DFT results

vdW-DF3-opt1 run on ZnGeS2 in #156 finished: volume = 20.1 Å³ per atom
PET-OMAD-S (machine-learned potential) run on SrZrO3 in #161 finished: volume = 13.7 Å³ per atom [experiment: SrZrO3 (Pnma): volume 13.79 Å³/atom (diffraction)]
mBEEF run on Nb2Pt in #129 finished: volume = 16.7 Å³ per atom
LAK run on IrCu in #141 finished: volume = 13.5 Å³ per atom
PET-OMAD-S (machine-learned potential) run on ordered Ba0.75Ca0.25Te in #65 finished: volume = 39.3 Å³ per atom
r2SCAN run on AlY2LuO6 in #156 finished: volume = 12.3 Å³ per atom
r2SCAN+SOC run on HfNbZnC in #164 finished: volume = 15.4 Å³ per atom
PBEsol run on Hf4AlSnC2 in #187 finished: volume = 16.6 Å³ per atom
HSE06 run on Ba2Ca6ZnAg3 in #107 finished: volume = 34.8 Å³ per atom
SevenNet-0 (machine-learned potential) run on Hf2GaPb3 in P-4m2, at 3 GPa finished: volume = 23.6 Å³ per atom
r2SCAN run on InGaSSe2 in #9 finished: volume = 26.5 Å³ per atom
MS1 run on ordered Na0.25K0.75Br in #65 finished: volume = 34.6 Å³ per atom